r²SCAN+D3(BJ) predicts that CdI2-type SnSe2 (+1.5% biaxial strain in the (0001) plane) has a minimum optical phonon frequency ω_min at the Γ point (imaginary modes negative) of 123.8 1/cm, a mean phonon thermal conductivity κph at a temperature of 300 K of 5.508 W m⁻¹ K⁻¹, a phonon thermal conductivity κph in the plane normal to c at room temperature of 7.693 W m⁻¹ K⁻¹, a c-axis lattice thermal conductivity at room temperature of 1.137 W m⁻¹ K⁻¹ and an isotropic average of the lattice thermal conductivity tensor at room temperature in the absence of isotopic disorder of 5.599 W m⁻¹ K⁻¹. As measured, unstrained SnSe2 (P-3m1) has a thermal conductivity of 6.9 W/(m K) (single crystal, in the basal plane, 300 K, laser flash) and a thermal conductivity of 0.9 W/(m K) (single crystal, along c, 300 K, laser flash).